First-principles data

crystal; space group; case; observed; functional; remark; result
RbVMoBr6; P3m1; -; -; r2SCAN+U+rVV10; -; V/N 33.3 Å³/atom
CaZr2H7; I4_1md, #109; -; -; r2SCAN meta-GGA; -; "mass density 3.86 g/cm³; formation energy with respect to competing phases 65 meV per atom; cohesive energy (E_coh) 3.50 eV/atom; DOS at EF 0.24 per eV per atom"
Fe3Te; Pmmn, #59; -; -; r2SCAN meta-GGA; the magnetic order is undecided; net magnetic moment μ 2.05 μB/atom
Ge2Te3; P1, #1; -; -; r2SCAN+rVV10; -; V/N 35.6 Å³/atom
VNi2Be; Fm-3m, #225; -; -; r2SCAN meta-GGA; -; net magnetic moment μ 0.31 μB/atom
A-type Y2O3; -; -; Y2O3 (cubic, Ia-3): density = 5.03 g/cm³ (X-ray density), cohesive energy = 7.2726 eV per atom (0 K); r2SCAN meta-GGA; -; "mass density 5.54 g/cm³; formation energy with respect to competing phases 55 meV per atom; cohesive energy (E_coh) 7.17 eV/atom"
DyMg8; P-3m1, #164; -; -; DFT (PBE); -; heat of formation -0.01 eV/atom
ThOTe; P4/nmm, #129; -; volume = 21.47 Å³/atom (diffraction); DFT (PBE); -; V/N 22.0 Å³/atom
TiMn2; P6_3/mmc, #194; double counting: fixed, kelvin: 600; -; PBEsol+DMFT at 600 K with a fixed double counting, paramagnetic; -; "energy gap from paramagnetic DMFT 0.0 eV; DMFT quasiparticle mass enhancement m*/mb 1.4; electronic specific heat coefficient γ per formula unit from dynamical mean-field theory 13.3 mJ/(mol K²); largest long-lived local moment of the paramagnet along a single axis from dynamical mean-field theory 0.5 μB; maximum root-mean-square z component of the instantaneous local moment in DMFT 2.05 μB"
Lu2MnGa6; Fm-3m, #225; -; -; DFT (PBE); -; "maximum local magnetic moment 2.30 μB; net magnetization 0.16 T; magnitude of the spin polarisation of the Fermi-level density of states 2 %; energy of the lowest non-ferromagnetic order relative to the ferromagnetic state 103 meV per magnetic atom"
K4MnCl6; Im-3m, #229; -; -; a test of r2SCAN+U+rVV10's magnetic order (no splitting calculated); -; average altermagnetic spin splitting (HSE06) 0.000 eV
buetschliite-type K2Mn(SeO3)2; -; -; -; r2SCAN+U; -; mass density 3.78 g/cm³
antifluorite K2PtCl6; Fm-3m, #225; -; -; r2SCAN meta-GGA; -; "G 9 GPa; Young's modulus 24 GPa"
NaNbSe2; P6_3/mmc, #194; -; -; r2SCAN+rVV10; -; heat of formation -1.19 eV/atom
AgAlAsCl7; P6_3mc, #186; -; -; r2SCAN meta-GGA; -; calculated electronic band gap 2.96 eV
K2Cr4O13; C2; gap: HSE06, wavelength: 589, thickness: 500; -; r2SCAN with independent particles and HSE06's gap, at long wavelengths; -; "long-wavelength refractive index (IPA) 1.91; long-wavelength birefringence in the independent-particle approximation 0.101"